First-principles data

When TiWCr2C2 [P4mm] (+0.75% uniaxial strain along [110]) is calculated with vdW-DF-cx, the electronic DOS in a window of about ±0.2 eV centered on the Fermi energy is 0.596 states/eV per atom. We ran RPBE on rubidium cadmium fluoride [Pm-3m] (under biaxial strain of -2.25% in the (110) plane) and found that its V/N is 18.7 Å^3/atom. When magnesium silicon nitride [R3m] (under biaxial strain of +3% in the (0001) plane) is calculated with DFT (LDA), the strain-induced change in total energy is 22.47 meV per atom and the mean in-plane normal stress in the tension-positive convention is 10.63 GPa. When trigonal selenium is calculated with PET-OMat-S+D3(BJ) (machine-learned potential), the V/N is 25.3 Å^3/atom. Experimentally, it has a volume of 26.10 Å³/atom (diffraction). When GeSi3O8 [C2/m] (under biaxial strain of +2.4% in the (001) plane) is calculated with DFT-PBEsol, the V/N is 8.5 Å^3/atom. We ran DFT-PBEsol on LaAgO2 [R-3m] and found that its V/N is 18.9 Å^3/atom. When SnSiC2 [P3m1] (under biaxial strain of -1.5% in the (0001) plane) is calculated with MACE-MPA-0 (machine-learned potential) (remark: without LO-TO splitting), the maximum zone-center phonon frequency (no LO-TO splitting) is 714 cm^-1. We ran PET-MAD-S 1.6 (machine-learned potential) on Nb3Te4 [P6_3/m] and found that its V/N is 26.5 Å^3/atom. Measurements on Nb3Te4 (P63/m) find a volume of 25.69 Å³/atom (diffraction). We ran PET-OMat-S (machine-learned potential) on ThPt2Ge2 [P4/nmm] and found that its V/N is 19.4 Å^3/atom. We ran Stillinger-Weber (force field) on Cd5SSe4 [R3m] and found that its V/N is 27.1 Å^3/atom. When PtNiSTe [R3m] is calculated with vdW-DF-cx (remark: doubtful: it includes the strain energy of another functional's geometry), the E_form is -0.09 eV/atom. We ran DFT-PBEsol on TaW4C5 [P-6m2] and found that its V/N is 10.5 Å^3/atom. We ran DFT-PBE on Li2BiNbSe6 [P4/m] and found that its electronic DOS in a window of about ±0.2 eV centered on the Fermi energy is 0.312 states/eV per atom. We ran DFT-PBE on PbZnSSe [P3m1] (under 4 GPa pressure) and found that its V/N is 26.6 Å^3/atom. When AgCoMnO4 [Pnma] is calculated with PBE+U, the V/N is 12.0 Å^3/atom. When PtPdSe3S [P2_1] is calculated with DFT-PBEsol, the computed E_gap is 0.27 eV.